rev-vdW-DF2 predicts that monoclinic Pt3SSe3Te2 [#8] (+1% biaxial strain in the (001) plane) has a cell volume per atom of 22.6 A^3/atom. DFT (PBEsol) gives tetragonal Fe3Mn2Ni2 [#107] (-2% biaxial strain in the (110) plane) (remark: doubtful) a cell volume per atom of 10.2 A^3/atom. PET-MAD-S 1.6+D3(BJ) (machine-learned potential) gives tetragonal S4SnZr [#115] (-1% uniaxial strain along [001]) a cell volume per atom of 23.2 A^3/atom. rVV10 gives monoclinic Se4TiW [#10] a cell volume per atom of 21.8 A^3/atom. PET-MAD-S 1.6 (machine-learned potential) predicts that GaAlNAs [P3m1] has a cell volume per atom of 16.5 A^3/atom. DFT (PBEsol) predicts that rhombohedral Al4CoPtRh2 [#166] (+2% biaxial strain in the (0001) plane) has a cell volume per atom of 13.4 A^3/atom. DFT (PBEsol) predicts that Heusler AgAuZn2 has a cell volume per atom of 15.2 A^3/atom. Measurements on AgAuZn2 (Fm-3m) find a volume of 15.60 Å³/atom (diffraction). PET-OMat-S (machine-learned potential) gives Mg2CdZnS4 [Cm] (Cm order) a cell volume per atom of 23.1 A^3/atom. DFT (PBEsol) gives rhombohedral vanadium sesquioxide (remark: doubtful) a cell volume per atom of 9.4 A^3/atom. In the lab, it shows a volume of 9.86 Å³/atom (diffraction). HSE06+D3 predicts that orthorhombic CH4P2Se [#18] (at 0.5 GPa) has a cell volume per atom of 16.0 A^3/atom. EAM (force field) gives tetragonal Mo5Ti3 [#123] a cell volume per atom of 16.2 A^3/atom. DFT (PBEsol) gives tetragonal Ag4O5W [#87] (-2% biaxial strain in the (001) plane) a cell volume per atom of 12.9 A^3/atom.